- MoN2 (space group P-6m2), +2.25% biaxial strain in the (0001) plane: HSE06 hybrid DFT calculated smallest valence-to-conduction band gap at the same k-point 1.467 eV
- CdZnSSe (space group P3m1), -2.4% (0001) biaxial strain, out-of-plane dimension fixed: SCAN0 calculated smallest valence-to-conduction band gap at the same k-point 3.213 eV [experiment: Cd0.5Zn0.5S0.5Se0.5 (wurtzite, P63mc): band gap = 2.43 eV (film, 300 K, optical transmission)]
- Ga₂Al₃As₃Sb₂ (space group Imm2), under biaxial strain of -1.5% in the (001) plane: DFT-LDA calculated smallest valence-to-conduction band gap at the same k-point 0.596 eV
- NaAlGe (space group F-43m): AM05 calculated smallest valence-to-conduction band gap at the same k-point 0.278 eV
- Cd4HgS5 (space group R3m): HSE06 hybrid DFT calculated smallest valence-to-conduction band gap at the same k-point 1.520 eV
- TaMnIrAl (space group F-43m), uniaxial strain ∥ [111]: -0.75%: HSE06 hybrid DFT calculated smallest valence-to-conduction band gap at the same k-point 1.427 eV, E(ε) − E(0) 1.053 meV/atom, uniaxial stress (+ tensile, − compressive) -3.249 GPa
- orthorhombic Bi₂SiO₅ (space group Cmc2₁), -1.5% (100) biaxial strain, out-of-plane dimension fixed: HSE06 hybrid DFT calculated smallest valence-to-conduction band gap at the same k-point 4.168 eV
- Na₂YBiTe₄ (space group P2/m): evGW@r2SCAN calculated smallest valence-to-conduction band gap at the same k-point 2.431 eV